Compound & Space group & Method & Bulk modulus B0 [GPa] & experimental value \\
\hline
Ru₇TiO₁₆ & Immm & DFT (r2SCAN) & 261 & - \\
Si₆O₂₅P₅ & P1 & DFT (r2SCAN) & 83 & - \\
ordered Ta₀.₈Nb₀.₂Re & R3̄m & DFT (r2SCAN) & 293 & - \\
HgF2 & P63mc & r²SCAN+rVV10 & 82 & HgF2 (Fm-3m): bulk modulus 94.4 GPa (powder, high-pressure X-ray diffraction) \\
Zr₈Ge₈Sb₂AsTe₅ & Cmm2 & DFT (PBEsol) & 104 & - \\
Al₆Co₈Y₉Lu & Pm & DFT (r2SCAN) & 70 & - \\
Os₄Ta₃Li & I4₁/amd & DFT (r2SCAN) & 267 & - \\
AlBa₃Te₄Br & I4/mcm & r²SCAN+rVV10 & 33 & - \\
Mo₃NaSe₃ & P6₃/mmc & r²SCAN+rVV10 & 44 & - \\
Os2GaAl3 & C2 & DFT (r2SCAN) & 206 & - \\
AlNi₁₆Si₇O₃₂ & P4̄3m & r²SCAN+U & 220 & - \\
ordered GaGe₀.₅Si₀.₅Se & R3m & r²SCAN+rVV10 & 39 & - \\